Task: estimate the r2SCAN result for the (010) surface of brownmillerite Sr2In2O5 (space group Ima2) (remark: may be polar).
Answer: surface energy per unit area 1.6 J m⁻²

Task: estimate the r2SCAN result for a (110) slab of K3SiTe3 (space group C2/m).
Answer: surface energy per unit area 0.2 J m⁻²

Q: What does r2SCAN give for V3W2 (space group C2/m) (no spin)?
A: The formation energy from the elements is -0.1 eV per atom.

Task: estimate the r²SCAN+rVV10 result for the calcium cadmium antimonide CaCd2Sb2 (space group P-3m1).
Answer: formation energy from the elements -0.6 eV per atom

Q: What does PBEsol give for intermetallic ErCr4Al8 (space group I4/mmm)?
A: The V/N is 15 Å^3/atom.

Task: estimate the r2SCAN result for pyrochlore gadolinium stannate.
Answer: largest atomic magnetic moment 6.85 μ_B, μ_0M 0.00 T and energy of the lowest non-ferromagnetic order relative to the ferromagnetic state -3 meV per magnetic atom
Measurements on it find an ordered moment of 6 μB (pyrochlore, for Gd, 0.1 K, powder neutron diffraction).

Task: estimate the r2SCAN result for a (110) slab of O20Sb12Ti (space group I23).
Answer: surface energy per unit area 0.4 J m⁻²

Task: estimate the r2SCAN result for intermetallic Ti2Mn4Al3 (space group I4/mmm).
Answer: V/N 15 Å^3/atom

Q: What does r²SCAN+rVV10 give for C3K4N6Sr (space group Im-3m)?
A: The formation energy from the elements is -0.7 eV per atom.

Q: What does DD-r²SCANH with spin-orbit coupling give for Cu2MgS3SeSi (space group Pmn2_1)?
A: The theoretical band-gap energy is 3.1 eV.

Task: estimate the r2SCAN result for G-phase Co16Si7Zr6.
Answer: theoretical band-gap energy 0.0 eV

Task: estimate the r2SCAN result for the lead chromium sulfide Pb3CrS5 (space group P6_3/mcm).
Answer: net spin moment 0.0 Bohr magnetons per atom

Task: estimate the r2SCAN result for the lutetium manganese gallium carbide LuMn2Ga2C (space group P4/mmm).
Answer: bulk modulus B_0 117 GPa

Q: What does G₀W₀@r²SCAN (with r²SCAN's spin-orbit coupling added) give for the magnesium gallium tin nitride MgGa2SnN4 (space group I-42m)?
A: The theoretical spin-orbit-corrected G0W0 minimum direct gap is 2.61 eV and the theoretical G₀W₀+SOC gap difference E_g(direct) − E_g(fundamental) is 0.00 eV.

Q: What does r2SCAN give for the magnesium chromium oxide Mg3CrO6 (space group R-3)?
A: The V/N is 10 Å^3/atom.

Task: estimate the r2SCAN result for the yttrium tantalum carbide YTaC2 (space group R-3m).
Answer: net spin moment 0.0 Bohr magnetons per atom

Q: What does r²SCAN+U give for the nickel vanadium oxide NiVO4 (space group Cmcm)?
A: The formation energy from the elements is -1.7 eV per atom.

Task: estimate the r2SCAN result for the (100) surface of Pd2Au3 (space group Cmcm).
Answer: surface energy per unit area 1.3 J m⁻²

Q: What does HSE06 give for GaMg2O6Sb (space group R3)?
A: The theoretical direct band gap is 4.61 eV and the theoretical SOC-corrected band gap is 4.46 eV.

Q: What does r2SCAN give for intermetallic YNi5Zn7 (space group Imm2)?
A: The net spin moment is 0.0 Bohr magnetons per atom.

Q: What does r2SCAN give for the (011) surface of Nb3N2 (space group Immm)?
A: The surface energy per unit area is 2.3 J m⁻².

Q: What does r2SCAN give for a (011) slab of intermetallic La3Pd4Zn4 (space group Immm)?
A: The surface energy per unit area is 1.0 J m⁻².

Task: estimate the r2SCAN result for intermetallic Hf2Ni3Al5 (space group Cmc2_1).
Answer: formation energy from the elements -0.6 eV per atom

Task: estimate the r2SCAN result for the lithium mercury tin telluride Li2HgSnTe4 (space group I-42m).
Answer: modulus of rigidity 11 GPa and Young's modulus 29 GPa

Q: What does r²SCAN+U give for the silver chromium oxide AgCrO4 (space group P-1)?
A: The calculated density is 4.39 g/cm³ and the energy relative to competing phases is 41 meV/atom.

Task: estimate the r2SCAN result for a (001) slab of intermetallic Fe6Ga (space group C2/m).
Answer: E_vac − E_F 4.4 eV

Q: What does r²SCAN+rVV10 give for the (023) surface of HfTi2N4 (space group Cmcm)?
A: The E_vac − E_F is 5.8 eV.

Task: estimate the r2SCAN result for intermetallic YFe8Al4 (space group I4/mmm).
Answer: largest atomic magnetic moment 2.84 μ_B, μ_0M 1.21 T, Fermi-level spin polarization magnitude 27 % and energy of the lowest non-ferromagnetic order relative to the ferromagnetic state 85 meV per magnetic atom

Q: What does r2SCAN give for K2WO4 (space group C2/m)?
A: The bulk modulus B_0 is 33 GPa.

Task: estimate the r2SCAN result for a (010) slab of CaCl3H4N (space group Pmc2_1).
Answer: surface energy per unit area 0.3 J m⁻²

Task: estimate the r2SCAN result for V3Al2C (space group P4132).
Answer: net spin moment 0.0 Bohr magnetons per atom

Task: estimate the r2SCAN result for cobalt(II) titanate (CoTiO3) (space group R-3).
Answer: largest atomic magnetic moment 2.52 μ_B, μ_0M 0.00 T and energy of the lowest non-ferromagnetic order relative to the ferromagnetic state -5 meV per magnetic atom
In the lab, it shows an ordered moment of 3.08 μB (ilmenite, for Co, 1.5 K, neutron powder diffraction).